Computed values

MoRu (space group Pm-3m) by HISS -> density of states within about 0.2 eV of the Fermi energy 0.685 states/eV per atom, DOS spin polarization near EF 55.46 %, max. atomic spin moment ms 0.889 μB
V3PtB4 (space group Pmmm), +3% biaxial strain in the (001) plane by r²SCAN -> density of states within about 0.2 eV of the Fermi energy 0.693 states/eV per atom, energy relative to the unstrained structure 21.25 meV/atom, ⟨σ∥⟩ (tension positive) 12.33 GPa
trigonal TiCo2IrSi5 (space group P3m1, #156), biaxially strained by +1% in the (0001) plane, cell otherwise fixed by MS-PBEl -> density of states within about 0.2 eV of the Fermi energy 0.498 states/eV per atom, energy relative to the unstrained structure 3.267 meV/atom, ⟨σ∥⟩ (tension positive) 3.830 GPa
Pt2Sn3 (space group P63/mmc) by PBEsol -> density of states within about 0.2 eV of the Fermi energy 0.335 states/eV per atom
trigonal MoHf2Se3Te3 (space group P3m1, #156), same cell size and shape as MoW2Se3Te3 by SG4 -> density of states within about 0.2 eV of the Fermi energy 0.352 states/eV per atom
cubic MgTaRh2 (space group Fm-3m, #225) by HSE12 -> density of states within about 0.2 eV of the Fermi energy 0.453 states/eV per atom, average band velocity magnitude at EF 5.433 10⁵ m/s
HfBi (space group P63/mmc) by rVV10 -> density of states within about 0.2 eV of the Fermi energy 0.603 states/eV per atom
HfTa3V4 (space group P4/mmm), on the lattice of HfTa3Mo4 by TPSS -> density of states within about 0.2 eV of the Fermi energy 1.880 states/eV per atom
tetragonal Ta3Mo4 (space group I4mm, #107) by LDA -> density of states within about 0.2 eV of the Fermi energy 0.552 states/eV per atom
tetragonal Co3Ni4 (space group I4/mmm, #139), external pressure of 2 GPa by r²SCAN -> density of states within about 0.2 eV of the Fermi energy 0.887 states/eV per atom, DOS spin polarization near EF -71.74 %, max. atomic spin moment ms 1.904 μB
tetragonal Y2MnZn4Ga3 (space group P-4m2, #115) by LDA -> density of states within about 0.2 eV of the Fermi energy 0.491 states/eV per atom, DOS spin polarization near EF -13.29 %, max. atomic spin moment ms 3.025 μB
hexagonal indium arsenide (space group P63/mmc, #194) by MS2 -> density of states within about 0.2 eV of the Fermi energy 0.373 states/eV per atom, average band velocity magnitude at EF 7.542 10⁵ m/s
CrCo3S4 (space group P-43m), +2% biaxial strain in the (001) plane, other dimensions held by r²SCAN (remark: doubtful: the average over energy may be far from the value at the Fermi level itself, and can even change the other way) -> density of states within about 0.2 eV of the Fermi energy 0.847 states/eV per atom
TaSn (space group I4/mmm) by r²SCAN -> density of states within about 0.2 eV of the Fermi energy 0.717 states/eV per atom, average band velocity magnitude at EF 3.961 10⁵ m/s
Mn4CoPtNi4 (space group P4/m), +1% biaxial strain in the (001) plane by r²SCAN (remark: not the ground state; doubtful: the run may have ended in a false, metastable or unconverged electronic or spin state) -> density of states within about 0.2 eV of the Fermi energy 0.648 states/eV per atom, DOS spin polarization near EF -38.34 %, max. atomic spin moment ms 3.635 μB
orthorhombic Sr2Mn4Si3Ge (space group Amm2, #38), external pressure of 4 GPa by BEEF-vdW -> density of states within about 0.2 eV of the Fermi energy 0.582 states/eV per atom, DOS spin polarization near EF -30.90 %, max. atomic spin moment ms 2.042 μB
CuCN2 (space group R-3m), -1.5% uniaxial strain along [0001] by TM -> density of states within about 0.2 eV of the Fermi energy 0.481 states/eV per atom, average band velocity magnitude at EF 3.934 10⁵ m/s, energy relative to the unstrained structure 1.756 meV/atom, longitudinal stress in uniaxial tension (+) or compression (−) -4.012 GPa
tetragonal RhCu3 (space group I4/mmm, #139) by PBEsol -> density of states within about 0.2 eV of the Fermi energy 0.702 states/eV per atom, average band velocity magnitude at EF 2.208 10⁵ m/s
rhombohedral Cu3Tl2SeS (space group R3m, #160) by BLYP -> density of states within about 0.2 eV of the Fermi energy 0.242 states/eV per atom
cubic KRuO3 (space group Pm-3m, #221) by PBEsol -> density of states within about 0.2 eV of the Fermi energy 0.745 states/eV per atom, Voigt–Reuss–Hill shear modulus 103.6 GPa, Hill Young's modulus EH 262.4 GPa, elastic tensor component C11 337.0 GPa, elastic tensor component C12 112.9 GPa, elastic tensor component C44 98.30 GPa
epsilon-Au3In, [010]–[100] shear strain: +0.75% by PBEsol -> density of states within about 0.2 eV of the Fermi energy 0.304 states/eV per atom, energy relative to the unstrained structure 0.134 meV/atom, shearing stress 0.277 GPa
hexagonal TiCoSi (space group P-62m, #189) by TM -> density of states within about 0.2 eV of the Fermi energy 0.695 states/eV per atom
HfPtGe (space group P-62m) by vdW-DF2 -> density of states within about 0.2 eV of the Fermi energy 0.334 states/eV per atom, total energy with respect to the Pnma structure 24.78 meV/atom
orthorhombic vanadium digermanide (space group Fddd, #70) by optB88-vdW -> density of states within about 0.2 eV of the Fermi energy 0.779 states/eV per atom
Co2AlGa2 (space group P-3m1), on the lattice of Co2AlSi2 by LDA -> density of states within about 0.2 eV of the Fermi energy 0.711 states/eV per atom
tetragonal CaMgNiGa2 (space group P4/mmm, #123) by LDA -> density of states within about 0.2 eV of the Fermi energy 0.512 states/eV per atom
NdNiBi (space group F-43m) by PBEsol+SOC -> density of states within about 0.2 eV of the Fermi energy 1.863 states/eV per atom, max. atomic spin moment ms 2.924 μB, largest orbital moment magnitude on any atom 2.584 μB
RbMnSb (space group P4/nmm) by r²SCAN (remark: not the ground state) -> density of states within about 0.2 eV of the Fermi energy 0.266 states/eV per atom, DOS spin polarization near EF -74.10 %, max. atomic spin moment ms 4.406 μB; vs measured: ordered moment = 4.22 μB (for Mn, at 9.9 K, by neutron diffraction)
tetragonal NbRu3 (space group I4/mmm, #139), uniaxial [001] strain of -3.6% by HSE06 -> density of states within about 0.2 eV of the Fermi energy 0.719 states/eV per atom, average band velocity magnitude at EF 6.302 10⁵ m/s
LaNi4Co (space group Cmmm) by SOGGA -> density of states within about 0.2 eV of the Fermi energy 1.180 states/eV per atom, DOS spin polarization near EF -61.29 %, max. atomic spin moment ms 1.364 μB
BaIr2Ga5 (space group Immm) by PBEsol -> density of states within about 0.2 eV of the Fermi energy 0.453 states/eV per atom, Voigt–Reuss–Hill shear modulus 35.79 GPa, Hill Young's modulus EH 88.55 GPa, VRH Poisson's ratio 0.237, longitudinal wave speed cL in a polycrystal 3.340 km/s, aggregate shear-wave velocity VS 1.961 km/s
nickel, [111] axis strained by +1.5%, remaining dimensions unchanged by r²SCAN -> density of states within about 0.2 eV of the Fermi energy 1.323 states/eV per atom, average band velocity magnitude at EF 3.330 10⁵ m/s, DOS spin polarization near EF -78.12 %, max. atomic spin moment ms 0.742 μB, energy relative to the unstrained structure 2.669 meV/atom, longitudinal stress in uniaxial tension (+) or compression (−) 5.786 GPa; vs measured: unstrained Ni (Fm-3m): ordered moment = 0.62 μB (for Ni, neutron scattering)